Computed values

compound	space group	system	theory	remark	computed Eg^dir [eV]	expt.
TiSnPb2O6	Amm2, no. 38	+1% (001) biaxial strain	r²SCANh	-	3.350	-
wurtzite SiGe	P63mc	-4.5% uniaxial strain along [11-20], other dimensions held	PW91	doubtful: the gap is so narrow that the bands may be crossed or inverted	0.394	-
ZrHf3O8	P-42m, no. 111	+1% (001) biaxial strain	LAK	-	5.023	-
ilmenite TiMgO3	-	-	DFT-HSE06	-	5.159	band gap 3.7 eV (geikielite)
Mg3S2Se	P-3m1, no. 164	-1% (11-20) biaxial strain	HSE06@PBE	-	4.185	-
GaLiC	F-43m, no. 216	-	BLYP	-	1.369	-
CaI2	P6_3mc, no. 186	-	PBEsol+D3	-	4.149	-
ZrHf2S6	C2/m, no. 12	-	PBE+D3(BJ)	-	0.990	-
AlB2N2P	Cm	-0.5% biaxial strain in the (001) plane	PBE+D3(BJ)	doubtful: the gap is so narrow that the bands may be crossed or inverted	1.177	-
AlGaAsP	Pmm2	-	BLYP	-	1.740	-
MoSSe	P-6m2	-	r²SCAN+rVV10	-	1.549	-
SnGeBi4Te8	-	sheet, +2.4% biaxial strain in its plane	DFT-r2SCAN	-	1.047	-
rock-salt CaSe	-	-	DFT-r2SCAN	-	3.480	smallest direct gap 4.9 eV (NaCl type, single crystal, 2 K, direct gap at X point)
ZnMgTl2H6	Fm-3m, no. 225	-	GW (G0W0 from PBE)	-	1.790	-
TiSnBa2O6	P4/mmm, no. 123	shear strain of +4.5% between the [100] and [001] directions	PBEsol0	-	4.763	-
Ga2B3P5	Imm2, no. 44	-	DFT-PBE	-	0.709	-
CsCdN3O6	R3	-	GW (G0W0 from PBE)	-	5.109	-
LiHTaNbO6	R3	-	HSE06@PBE	-	5.168	-
BiAgCs2Br6	Fm-3m, no. 225	-0.8% (001) biaxial strain	r²SCAN+rVV10	-	2.616	BiAgCs2Br6 (Fm-3m): smallest direct gap 2.5 eV (film, optical absorption)
SnTiS4	P-3m1, no. 164	+2.4% biaxial (0001) strain at constant perpendicular cell length	r²SCAN+rVV10	-	0.604	-
NaKSe	F-43m, no. 216	same cell size and shape as RbNaSe	HSE06@PBE	-	2.598	-
GeSiO4	I-4m2	-	DFT-PBEsol	doubtful	3.996	-
Cd5Se2Te3	I-4m2, no. 119	-	DFT-PBE	-	0.400	-
K4SbTaO6	P3, no. 143	-	HSE06@PBE	-	4.324	-
Hf2ZrO6	I4/mmm	at 12 GPa	DFT-r2SCAN	-	4.294	-
InSc2YN4	P4mm, no. 99	-	GW (G0W0 from PBE)	-	1.141	-
In2Ga5N7	I-4m2	-	DFT-PBEsol	-	0.735	-
trigonal Te	P3_121, no. 152	+2% (0001) biaxial strain	DFT-PBE	-	0.373	unstrained Te (P3121): band gap 0.34 eV (bulk)
Ga4PAs3	Cm, no. 8	-	DFT-PBE	-	0.457	Ga4PAs3 (alloy, F-43m): band gap 1.72 eV (film, photoluminescence)
GaCuBr4	-	free-standing 2D crystal	DFT-HSE06	-	1.821	-
Bi2AlGa	P-4m2, no. 115	-2% strain applied along the [001] axis	DFT-HSE06	doubtful: the k-points may have missed a band edge, or a crossing of bands	0.223	-
cubic TiBaO3	Pm-3m, no. 221	+1% strain applied along the [110] axis	GW (G0W0 from LDA)	-	3.218	unstrained TiBaO3 (Pm-3m): band gap 3.41 eV (thermal gap from high-temperature equilibrium conductivity (above 600 C), conductivity minimum vs PO2)